Simulation summary

hexagonal CuF$_{4}$K (P$\bar{6}$2m) by DFT-r2SCAN -> maximum local magnetic moment 1.12 Bohr magnetons, μ_0M_s 0.00 T, energy advantage of parallel spin alignment over the best alternative arrangement -212 meV per magnetic atom
tetragonal Al$_{6}$NbTi (P4/mmm) by DFT-r2SCAN -> enthalpy of formation -0.5 eV atom⁻¹
triclinic ordered BaTe$_{0.5}$Se$_{1.5}$ (P1) by r2SCAN+rVV10 -> calculated density 5.07 g/cc, E$_{coh}$ 4.07 eV atom⁻¹
FeF3 (Immm) by r2SCAN+U -> volume 17 Å3/atom; vs experiment: FeF3 (R-3c): volume = 12.98 Å³/atom (diffraction)
Mg2ScCr3Se8 (R-3m) by DFT-r2SCAN -> volume 23 Å3/atom
orthorhombic K$_{2}$PdPo$_{2}$ (Immm) by DFT-HSE06 -> calculated energy gap 0.3 eV
triclinic F$_{12}$LuMnNaSc$_{2}$ (P1) by DFT-r2SCAN -> calculated density 4.96 g/cc, formation energy with respect to competing phases 40 meV atom⁻¹, E$_{coh}$ 5.47 eV atom⁻¹
rhombohedral tungsten trichloride (R$\bar{3}$) by r2SCAN+rVV10 -> net magnetic moment μ 0.0 μB per atom
monoclinic CuF$_{4}$Li$_{2}$ (P2$_{1}$/c) by a learned potential, which relaxed it where DFT didn't -> MLFF-relaxed volume 10.97 Å3/atom, formation energy after relaxation with a machine-learned potential only -2.581 eV atom⁻¹, energy above the hull after geometry optimization with a machine-learning force field alone 49 meV atom⁻¹
monoclinic sodium metagermanate (C2/m) by r2SCANh -> calculated smallest direct band-gap energy E$_{g}$,dir 5.19 eV, calculated density 4.48 g/cc; vs experiment: Na2GeO3 (Cmc21): density = 3.31 g/cm³ (295 K)
Lu2TeO6 (P21212) by DFT-PBE -> calculated density 7.79 g/cc, formation energy with respect to competing phases 17 meV atom⁻¹, E$_{coh}$ 5.74 eV atom⁻¹
trigonal PoTe$_{2}$ (P$\bar{3}$m1) by r2SCAN+rVV10 -> enthalpy of formation 0.0 eV atom⁻¹
ThPdPt2 (Cmcm) by DFT-r2SCAN -> volume 19 Å3/atom
monoclinic Ag$_{3}$CrZr$_{2}$ (Cm) by DFT-PBE -> net magnetic moment μ 0.0 μB per atom
half-Heusler FeSbTi by DFT-r2SCAN -> net magnetic moment μ 0.3 μB per atom
rhombohedral B$_{6}$Ni$_{12}$Y (R$\bar{3}$m) by DFT-r2SCAN -> calculated energy gap 0.0 eV
triclinic Cu$_{2}$Zn$_{3}$(SO$_{4}$)$_{2}$(OH)$_{6}$·4H$_{2}$O (P$\bar{1}$) by r2SCAN+rVV10 -> calculated smallest direct band-gap energy E$_{g}$,dir 1.70 eV
VFe2Be (Fm-3m) by DFT-r2SCAN -> K$_{0}$ 219 GPa
orthorhombic Sc$_{3}$CoC$_{4}$H (Immm) by DFT-PBE -> calculated density 4.48 g/cc, formation energy with respect to competing phases 11 meV atom⁻¹, E$_{coh}$ 6.12 eV atom⁻¹, density of states at the Fermi energy 0.24 per eV per atom
ζ-C$_{3}$Nb$_{4}$ by DFT-r2SCAN -> K$_{0}$ 268 GPa
orthorhombic LuS$_{3}$Sc (Pnma) by DFT-r2SCAN -> net magnetic moment μ 0.0 μB per atom
orthorhombic magnesium diazide (Ama2), start: r²SCAN by G0W0 from r2SCAN -> smallest direct energy gap from single-shot GW with r²SCAN orbitals and eigenvalues 8.45 eV, energy difference between the lowest direct and fundamental quasiparticle gaps (G₀W₀, r²SCAN starting point) 0.04 eV
PaIrIn (P-62m) by DFT-r2SCAN -> enthalpy of formation -0.7 eV atom⁻¹
tetragonal F$_{2}$IrO$_{2}$ (I4$_{1}$md) by DFT-r2SCAN -> volume 14 Å3/atom
rhombohedral ClCrLi$_{2}$S$_{2}$ (R$\bar{3}$m) by DFT-r2SCAN -> enthalpy of formation -1.6 eV atom⁻¹
La3Te2I2 (R-3m) by linear response in PBEsol -> total EPC strength 0.53
tetragonal Mg$_{6}$Sb$_{2}$SiTe (P$\bar{4}$m2) by DFT-PBE -> net magnetic moment μ 0.0 μB per atom
rhombohedral CdO$_{2}$Sr (R$\bar{3}$m) by an optimally tuned hybrid with spin-orbit coupling -> calculated energy gap 3.6 eV
Tl2Cd3Se4 (P-3m1) by r2SCAN+rVV10 -> calculated density 6.79 g/cc, formation energy with respect to competing phases 57 meV atom⁻¹, E$_{coh}$ 2.74 eV atom⁻¹
cubic F$_{6}$InIr (Fm$\bar{3}$m) by DFT-r2SCAN -> K$_{0}$ 111 GPa
rhombohedral lead potassium sulfate (R$\bar{3}$m) by DFT-r2SCAN -> net magnetic moment μ 0.0 μB per atom
hexagonal B$_{4}$CaRu$_{6}$ (P$\bar{6}$m2) by DFT-PBE -> enthalpy of formation -0.1 eV atom⁻¹